DFT results

Task: estimate the rSCAN result for As6 Ga5 In1 in #156.
Answer: volume 23.8 Å³ per atom

Q: What does rev-vdW-DF2 give for C1 Ge2 Pb1 in #156 (biaxially strained by -1% in the (0001) plane)?
A: The volume is 19.9 Å³ per atom.

Q: What does DFT-PBEsol give for Ga1 O6 Sc3 in #146?
A: The volume is 11.1 Å³ per atom.

Experiment gives Mg (P63/mmc) a volume of 23.24 Å³/atom (diffraction).
Q: What does DFT-PBEsol give for Mg in #229?
A: The volume is 22.4 Å³ per atom.

Task: estimate the DFT-PBE result for Al1 N6 Sc5 in #12 (under uniaxial strain of +0.5% in the [100] direction).
Answer: volume 11.1 Å³ per atom

Experiment gives BaZrO3 (Pm-3m) a volume of 14.73 Å³/atom (diffraction).
Task: estimate the DFT-PBEsol result for cubic BaZrO3 in Pm-3m.
Answer: volume 14.9 Å³ per atom

Measurements on Pd (Fm-3m) find a volume of 14.71 Å³/atom (diffraction).
Task: estimate the BLYP result for hcp Pd.
Answer: volume 16.4 Å³ per atom

Q: What does DFT-PBEsol give for Ir1 Pd1 Pt2 Si4 in #6 (under uniaxial strain of -0.5% in the [010] direction)?
A: The volume is 14.5 Å³ per atom.

In experiments on unstrained NaNO3 (R-3c), the volume is 12.48 Å³/atom (293 K, diffraction).
Task: estimate the DFT-PBE result for nitratine (NaNO3) (biaxially strained by -1.5% in the (11-20) plane).
Answer: volume 12.8 Å³ per atom

Q: What does DFT-PBEsol give for Si4CGe3 in Amm2?
A: The volume is 18.3 Å³ per atom.

Experiment gives unstrained NiSi (Pnma) a volume of 12.15 Å³/atom (diffraction).
Task: estimate the DFT-r2SCAN result for MnP-type NiSi (under uniaxial strain of +2.4% in the [001] direction).
Answer: volume 12.0 Å³ per atom

Q: What does PBE+D3(BJ) give for Hf1 Se2 Te2 Zr1 in #6 (under uniaxial strain of -2.4% in the [001] direction)?
A: The volume is 26.1 Å³ per atom.

Q: What does GFN1-xTB (tight binding) give for C3 Ge2 in #160 (at 2 GPa)?
A: The volume is 11.1 Å³ per atom.

Experimentally, ZrV2 (Fd-3m) has a volume of 17.23 Å³/atom (diffraction).
Q: What does DFT-r2SCAN give for C15 ZrV2 in Fd-3m?
A: The volume is 16.4 Å³ per atom.

Task: estimate the DFT-PBEsol result for Al1 In1 N4 Sc2 in #115 (biaxially strained by -0.75% in the (001) plane).
Answer: volume 13.5 Å³ per atom

Task: estimate the DFT-PBE result for Cr1 F6 Fe1 Na2 in #12 (biaxially strained by -2% in the (001) plane).
Answer: volume 12.2 Å³ per atom

Task: estimate the DFT (LDA) result for InGaN2 in P-4m2.
Answer: volume 13.1 Å³ per atom

As measured, In1 Na1 O6 Si2 (C2/c) has a volume of 11.59 Å³/atom (diffraction).
Q: What does MACE-MPA-0 (machine-learned potential) give for In1 Na1 O6 Si2 in #15?
A: The volume is 12.1 Å³ per atom.

Task: estimate the GFN1-xTB (tight binding) result for NbSSe in P-6m2 (-0.75% biaxial strain in the (0001) plane).
Answer: volume 16.1 Å³ per atom

Q: What does RPBE give for Cu1 Pd2 Sn1 in #187?
A: The volume is 19.1 Å³ per atom.

Task: estimate the DFT-r2SCAN result for ordered AlAs0.75Sb0.25 in #160 (at 4 GPa).
Answer: volume 23.2 Å³ per atom

Experimentally, BaS (Fm-3m) has a volume of 32.58 Å³/atom (diffraction).
Task: estimate the DFT-PBE result for rock salt BaS.
Answer: volume 33.6 Å³ per atom

Task: estimate the DFT-PBE result for Mg1 Ti1 in #187.
Answer: volume 19.3 Å³ per atom

Q: What does DFT-PBEsol give for Co6 Fe1 Mn1 in #123 (biaxially strained by -0.8% in the (110) plane) (remark: doubtful)?
A: The volume is 10.3 Å³ per atom.